Na10CaSn12 (I-43m): theory against experiment

Volume: experiment: 30.42 Å³/atom (293 K, diffraction) | calculated: r²SCAN 30.63 Å³/atom; r2SCAN+rVV10 30.1 Å³/atom